First-principles data

Within LAK, Heusler Co₂MnGe is found to have a spin moment of Co of 1.17 μB and a spin moment of Mn of 3.34 μB. As measured, it has an ordered moment of 0.93 μB (for Co, XMCD) and an ordered moment of 3.61 μB (for Mn, spin moment, neutron scattering).

zinc-blende BP [F-43m] was studied in PET-OMATPES (a learned potential that was trained on r²SCAN), at its own relaxed structure and not DFT's, where its formation energy equals -0.50 eV per atom. Experimentally, it has a formation enthalpy of -115 kJ/mol, or -0.598 eV per atom (give or take 0.024, from β-rhombohedral boron and white phosphorus, at 298 K, by fluorine combustion calorimetry).

α-Sb₅O₇I was studied in PBE0, where its calculated band gap equals 4.39 eV. As measured, Sb5O7I (P21/c) has an optical gap of 3.3 eV (2MC, single crystal, 298 K, optical absorption edge).

Within DFT (LDA), LiAl(PO4)(OH) [P-1] is found to have an electronic permittivity of 2.81.

cesium silver bismuth bromide double perovskite was studied in B3LYP (remark: the highest of several), where its LO phonon at Γ equals 160 cm⁻¹.

CaCu5-type lanthanum pentanickel [P6/mmm] was studied in vdW-DF3-opt2, where its isotropic shear modulus equals 60.8 GPa, its isotropic Young's modulus equals 160 GPa, its isotropic Poisson's ratio equals 0.317, its elastic constant C11 equals 215 GPa, its elastic constant C12 equals 116 GPa and its elastic constant C13 equals 95.9 GPa. Experimentally, it has a shear modulus of 62.34 GPa (polycrystal, 0 K, resonant ultrasound), a Young's modulus of 162.8 GPa (0 K, resonant ultrasound), a Poisson's ratio of 0.31 (ultrasound), a C11 of 190 GPa (hexagonal), a C12 of 96.9 GPa (hexagonal) and a C13 of 84.8 GPa (hexagonal).

Within DFT (PBEsol), hauerite (MnS2) [Pa-3] is found to have a lattice constant a of 5.436 Å. In the lab, MnS2 (Pa-3) shows a = 6.102 Å (pyrite, 298 K, natural hauerite).

Within HSE06+D3, tetragonal Mn₇SiO₁₂ [I4₁/acd] (remark: D3 may have made this false) is found to have a calculated band gap of 1.83 eV.

monoclinic NbPt₃ [P2₁/m] was studied in MS2, where its lattice constant a equals 4.866 Å, its lattice constant b equals 5.531 Å, its lattice constant c equals 9.276 Å and its cell angle β equals 100.72 degrees. When it is measured, b = 5.537 Å (on the paper's own axes).

Within rVV10, orthorhombic cerium tritelluride (CeTe₃) [Cmcm] is found to have a longitudinal speed of sound of 3.14 km/s, a transverse speed of sound of 1.71 km/s and a Debye temperature of 170 K.

Within vdW-DF3-opt2, bcc iron is found to have a lattice constant a of 2.806 Å. In the lab, it shows a = 2.863 Å (diffraction).

Within r²SCANh, szomolnokite (FeSO₄·H₂O) is found to have a formation energy of -1.43 eV per atom. When it is measured, the formation enthalpy is -297.3 kcal/mol for FeSO4(H2O) (szomolnokite).